[GGA-PBEsol] Pb2ZrHfO6 (space group P4mm): volume = 14.2 Å³ per atom
[MACE-MPA-0 (machine-learned potential)] Ta2WCo9 (space group R3m), +0.5% biaxial strain in the (10-10) plane: volume = 12.1 Å³ per atom
[GGA-PBEsol] orthorhombic ordered In₀.₇₅Ga₀.₂₅P₀.₅As₀.₅ (space group Amm2): volume = 25.4 Å³ per atom
[GGA-PBEsol] Pt3PdNi4 (space group Pmm2): volume = 12.8 Å³ per atom
[optPBE-vdW] Pb2SSe (space group R3m): volume = 29.9 Å³ per atom
[GGA-PBEsol] monoclinic Cu₂SiSe₃ (space group Cc): volume = 20.3 Å³ per atom
[GFN1-xTB (tight binding)] 4H hexagonal Ag, ε_[112̄0] = +2%, uniaxial: volume = 19.0 Å³ per atom [experiment: unstrained Ag (P63/mmc): volume = 18.04 Å³/atom (diffraction)]
[r2SCAN+SOC] tetragonal Nb₈In (space group I4/mmm): volume = 18.5 Å³ per atom
[HSE] Tl2VSCl5 (space group I4mm): volume = 26.7 Å³ per atom
[optPBE-vdW] orthorhombic WCrNi (space group Imma): volume = 12.7 Å³ per atom
[r2SCAN0] cubic LiNbRhIn (space group F4̄3m): volume = 15.4 Å³ per atom
[r2SCAN+rVV10] monoclinic C₆H₁₀S₂ (space group P2₁/c), (001) in-plane biaxial strain of +0.75%: volume = 10.5 Å³ per atom